Calculated properties

1. LaO6Sr2Ta in R-3, rhombohedral: SevenNet-l3i5 (machine-learned potential) (remark: without LO-TO splitting) maximum zone-center phonon frequency (no LO-TO splitting) 735 cm⁻¹
2. B2 RuAl in Pm-3m: GGA-PBEsol near-Fermi-level density of states (DOS, window half-width ≈ 0.2 eV) 0.821 states/eV per atom, average Fermi velocity 5.400 10⁵ m/s
3. O2SnSr in P4mm, tetragonal: PBE+D3(BJ) CBM effective mass 0.45 m₀
4. PTe2TiZr, isolated sheet: GGA-PBEsol unit-cell parameter a 3.687 angstrom, avg. NN distance rNN 2.638 angstrom, vertical height h between the lowest and highest atoms 6.454 angstrom
5. S8TaW3 in Cm, monoclinic: DFT-LDA (remark: doubtful) near-Fermi-level density of states (DOS, window half-width ≈ 0.4 eV) 0.222 states/eV per atom
6. rutile F2Fe: PBE+D2 net magnetization 0.00 Bohr magnetons per atom; vs experimental value: F2Fe (amorphous): saturation moment per atom 1.3 μB (film, approximate; saturated at high field, below 21 K, magnetization)
7. GeO12Si4Sn in C2, monoclinic, (001) in-plane biaxial strain of +2%, no out-of-plane cell relaxation: revPBE+D3 CBM effective mass 0.70 m₀
8. Al3Cu3MoW in Pmm2, orthorhombic: DFT-LDA computed band-gap energy 0.00 eV
9. BiGe2ScSe5 in P3m1, trigonal, +1% biaxial strain parallel to (0001): rev-vdW-DF2 unit-cell parameter a 3.944 angstrom, unit-cell edge length c 16.97 angstrom, D_calc 5.766 g cm⁻³, avg. NN distance rNN 2.703 angstrom, minimum first-shell coordination distance d_min of Bi 2.836 angstrom, maximum first-shell Bi–neighbour separation r_max 3.156 angstrom
10. N2TiZr in P-6m2, hexagonal: PBE+SOC near-Fermi-level density of states (DOS, window half-width ≈ 0.2 eV) 0.276 states/eV per atom
11. MoN2Zr in P-6m2, hexagonal, in the HfZrN2 lattice: GGA-PBEsol (remark: doubtful) average Fermi velocity 3.167 10⁵ m/s
12. Br6CrFe, isolated sheet: revPBE (remark: not the ground state) ionization potential (IP) 6.25 eV
13. O2Si in Ima2, orthorhombic, ε_[100] = +0.75%, uniaxial: GGA-PBEsol maximum first-shell O–neighbour separation r_max 1.624 angstrom, average strain perpendicular to the loading direction -0.336 %
14. BaO6SrTi2 in Pm, monoclinic: GGA-PBEsol minimum first-shell coordination distance d_min of Ti 1.857 angstrom, maximum first-shell Ti–neighbour separation r_max 2.131 angstrom
15. CuSn2 in I4/mmm, tetragonal, in the AgSn2 lattice: RPBE near-Fermi-level density of states (DOS, window half-width ≈ 0.2 eV) 0.417 states/eV per atom, average Fermi velocity 8.404 10⁵ m/s
16. hemimorphite (H2O5SiZn2): r2SCAN meta-GGA unit-cell parameter a 8.418 angstrom, length of lattice vector b 10.75 angstrom, unit-cell edge length c 5.085 angstrom, D_calc 3.477 g cm⁻³, avg. NN distance rNN 1.461 angstrom; vs experimental value: a = 8.366, b = 10.714, c = 5.113 Å (70 K, diffraction, on the paper's own axes), density 3.45 g/cm³ (hemimorphite, specific gravity)
17. LiV8GaO16 in P-1: r2SCAN meta-GGA net magnetization 0.00 Bohr magnetons per atom
18. AlBN2 in Pmm2, orthorhombic: HSE06@PBE computed band-gap energy 4.36 eV
19. NbVW2 in P2/m, -2.4% uniaxial strain along [010]: GGA-PBE near-Fermi-level density of states (DOS, window half-width ≈ 0.2 eV) 0.779 states/eV per atom, average Fermi velocity 5.041 10⁵ m/s, energy difference ΔE with respect to the unstrained lattice 6.110 meV per atom, σ (uniaxial, tension positive) -5.358 GPa
20. CdHg2S3 in Cm, -3% biaxial strain in the (100) plane: PBEsol+D3(BJ) atomic volume 23.5 Å³ per atom
21. LiRu2Ta in Fm-3m, cubic: r2SCAN meta-GGA c44 63.78 GPa, Voigt-Reuss-Hill Poisson ratio ν_VRH 0.345, longitudinal sound speed in the polycrystalline material 5.054 km/s, polycrystalline transverse sound velocity 2.460 km/s, Debye temperature from elastic constants 340.6 K
22. Al2Ga4N5P in P3m1, trigonal: SevenNet-0 (machine-learned potential) formation energy -0.64 eV/atom
23. Al2GaN3 in Pm, monoclinic, ε_[010] = +1%, uniaxial: GGA-PBE CBM effective mass 0.26 m₀
24. Al5N2PAs2 in R3m: GGA-PBE unit-cell parameter a 3.640 angstrom, unit-cell edge length c 45.44 angstrom, D_calc 3.285 g cm⁻³, avg. NN distance rNN 2.140 angstrom, minimum first-shell coordination distance d_min of As 2.355 angstrom, maximum first-shell As–neighbour separation r_max 2.452 angstrom
25. AgBiCuSn in P3m1, trigonal: r2SCAN meta-GGA near-Fermi-level density of states (DOS, window half-width ≈ 0.2 eV) 0.360 states/eV per atom, average Fermi velocity 8.972 10⁵ m/s
26. Al4AsNP2 in R3m, rhombohedral: MACE-MPA-0 (machine-learned potential) GH 35.12 GPa, aggregate Young's modulus Y (VRH) 93.90 GPa, c11 134.6 GPa, c12 73.18 GPa, c13 63.64 GPa, c33 204.0 GPa
27. MoP in P-6m2, +1.6% uniaxial strain along [11-20]: r2SCAN meta-GGA near-Fermi-level density of states (DOS, window half-width ≈ 0.2 eV) 0.395 states/eV per atom, average Fermi velocity 6.152 10⁵ m/s
28. CHfN2Ti2 in P3m1, trigonal, -1.5% biaxial strain parallel to (11-20): GGA-PBEsol computed band-gap energy 0.00 eV
29. InScNAs in P3m1: SCAN (remark: doubtful: it includes the strain energy of another functional's geometry) formation energy -0.75 eV/atom
30. In2O3 in P-4m2, tetragonal: GGA-PBE (remark: doubtful) near-Fermi-level density of states (DOS, window half-width ≈ 0.2 eV) 0.127 states/eV per atom
31. BrPPbZr, isolated sheet: r2SCAN meta-GGA (remark: doubtful: it includes the strain energy of another functional's geometry) formation energy -0.84 eV/atom
32. Br3Cl3Cs2PbSn in Pm, monoclinic, at 4.5 GPa: PBE+D3(BJ) CBM effective mass 0.25 m₀